DFT results

When CdGeLi2O4 [No. 31] is calculated with r2SCAN, the volume is 12 Å^3/atom. Experiment gives CdGeLi2O4 (Pmn21) a volume of 11.65 Å³/atom (diffraction).